Computed values

crystal  symmetry  case  measured  functional  remark  result
Hf3VCN3  I4mm  -  -  DFT (LDA)  doubtful  density of electronic states g(E) within roughly 0.2 eV on either side of the Fermi level 0.445 states/eV per atom
Fe<sub>4</sub>Se<sub>3</sub>Te  Pmm2  -  -  SevenNet-l3i5 (machine-learned potential)  -  lowest Γ-point phonon frequency excluding acoustic modes (imaginary reported as negative) -56.98 cm-1
C15 ScAl<sub>2</sub>  -  -  -  PET-OMAD-S (machine-learned potential)  without LO-TO splitting  maximum zone-center phonon frequency (no LO-TO splitting) 467 cm-1
SnO<sub>2</sub>  I4/m  +1.6% uniaxial strain along [001]  unstrained SnO2 (rutile, P42/mnm): band gap = 3.59 eV (direct forbidden)  vdW-DF-cx  -  calculated band gap 1.4 eV
BeNi  Pm-3m  -0.8% biaxial strain in the (001) plane  -  DFT-PBEsol  -  average volume per atom 9 Å³/atom
Zn<sub>2</sub>SeTe  P3m1  -  -  PBEsol+D3  -  Debye temperature from elastic wave velocities 241.1 K
wurtzite GaP  P6<sub>3</sub>mc  -  GaP (F-43m): highest zone-centre phonon = 364.2 cm⁻¹ (far-infrared ellipsometry)  DFT-PBEsol  without LO-TO splitting  maximum zone-center phonon frequency (no LO-TO splitting) 366 cm-1
51R-SiC  -  -  volume = 10.34 Å³/atom (51-layer polytype, diffraction)  GFN1-xTB (tight binding)  -  average volume per atom 11 Å³/atom
HgZnSSe  R3m  +3% biaxial strain in the (0001) plane, other dimensions held  -  Stillinger-Weber (force field)  -  lowest Γ-point phonon frequency excluding acoustic modes (imaginary reported as negative) 74.59 cm-1
Al  Im-3m  -  -  DFT-PBE  -  density of electronic states g(E) within roughly 0.2 eV on either side of the Fermi level 0.428 states/eV per atom; mean magnitude of the group velocity on the Fermi surface 16.14 10⁵ m/s
ε-AuSn<sub>2</sub>  -  -0.75% biaxial strain in the (001) plane  -  DFT-PBE  -  longest Au bond length in the first coordination shell 2.868 Å; strain along the (001) plane normal 0.809 %
tetragonal perovskite RbTaO3  P4mm  -  -  DFT-HSE06  -  calculated band gap 3.4 eV
GeSiO<sub>4</sub>  Cmmm  +1% uniaxial strain along [010]  -  DFT-PBE  -  calculated lowest direct band-gap energy E<sub>dir</sub> 2.613 eV
Ta<sub>2</sub>WC<sub>3</sub>  C2/m  -2.4% uniaxial strain along [010]  -  PET-OMAD-S (machine-learned potential)  -  strain energy E<sub>s</sub> 6.760 meV atom⁻¹; axial stress under uniaxial loading (tensile positive) -8.548 GPa
CdZnSSe  P3m1  -  -  DFT-r2SCAN  -  lowest Γ-point phonon frequency excluding acoustic modes (imaginary reported as negative) 28.49 cm-1
NaAgClBr  R3m  -  -  DFT-PBE  -  lattice parameter a 4.143 Å; c-axis lattice parameter 19.69 Å; density ρ 4.191 g/cm³; avg. NN distance r<sub>NN</sub> 2.849 Å; minimum distance from Br to its nearest neighbors 2.869 Å; longest Br bond length in the first coordination shell 3.028 Å
PtCuAl  P3m1  at 9 GPa  -  EAM (force field)  doubtful: it relaxed to a cell whose proportions differ from the given one's by over 8%  lowest Γ-point phonon frequency excluding acoustic modes (imaginary reported as negative) 82.53 cm-1
NaCl-type HfC  -  -  formation enthalpy = -227 kJ/mol (298 K, combustion calorimetry)  DFT-PBEsol  -  E<sub>form</sub> -1.0 eV/atom
GeSc<sub>2</sub>Se<sub>2</sub>Te<sub>2</sub>  R3m  +2% biaxial strain in the (0001) plane  -  rVV10  -  density of electronic states g(E) within roughly 0.2 eV on either side of the Fermi level 0.258 states/eV per atom; strain energy E<sub>s</sub> 6.232 meV atom⁻¹; mean in-plane stress σ<sub>∥</sub> (positive = tensile) 1.754 GPa
SnTiO<sub>3</sub>  Pm-3m  on the lattice of SnZrO3  -  MACE-MPA-0 (machine-learned potential)  -  Voigt–Reuss–Hill shear modulus 40.32 GPa; E<sub>Hill</sub> 103.9 GPa; second-order elastic constant C<sub>11</sub> 115.0 GPa; second-order elastic constant C<sub>12</sub> 65.55 GPa; second-order elastic constant C<sub>44</sub> 55.99 GPa; ν<sub>H</sub> 0.289
Co3Zn2C  P4332  -  -  DFT-PBE  -  highest spin magnetic moment among all atomic sites 0.530 μ_B
TaTiCN  P4/mmm  -  -  DFT (LDA)  -  average volume per atom 10 Å³/atom
Pb<sub>2</sub>SnO<sub>3</sub>  P2<sub>1</sub>/m  -2.4% uniaxial strain along [100]  -  HSE06@PBE  -  calculated band gap 0.9 eV
SnSi3O8  P2/m  +1.6% biaxial strain in the (001) plane  -  MACE-MPA-0 (machine-learned potential)  -  strain energy E<sub>s</sub> 6.291 meV atom⁻¹; mean in-plane stress σ<sub>∥</sub> (positive = tensile) 6.821 GPa
β-LiPb  -  -  -  PET-OMat-S (machine-learned potential)  -  longitudinal wave velocity of the polycrystalline aggregate 2.728 km s⁻¹; transverse elastic wave velocity in the polycrystal 1.545 km s⁻¹; Debye temperature from elastic wave velocities 180.7 K
NbCo  Pm-3m  -  -  PW91  -  magnetic moment 0.8 Bohr magnetons per atom
MgZnTe<sub>2</sub>  P-4m2  -  -  PBE+SOC  -  calculated band gap 1.4 eV
GeC<sub>3</sub>O<sub>8</sub>  C2  -  -  DFT (LDA)  -  m<sub>e</sub>* 0.90 m0
SnGeSe<sub>2</sub>  -  two-dimensional (2D) nanosheet, +1% uniaxial strain along a shortest lattice vector  -  DFT (LDA)  doubtful: the k-points may have missed a band edge, or a crossing of bands  ionization potential (IP) 4.7 eV
YScIn<sub>2</sub>N<sub>4</sub>  Cm  +1% biaxial strain in the (100) plane  -  DFT (LDA)  -  average volume per atom 13 Å³/atom
TiVWGe<sub>6</sub>  P2  -1.2% uniaxial strain along [010]  -  DFT-r2SCAN  -  density of electronic states g(E) within roughly 0.2 eV on either side of the Fermi level 0.432 states/eV per atom
GaAlAsSb  P3m1  -  -  PBE+D3  -  lowest Γ-point phonon frequency excluding acoustic modes (imaginary reported as negative) 46.71 cm-1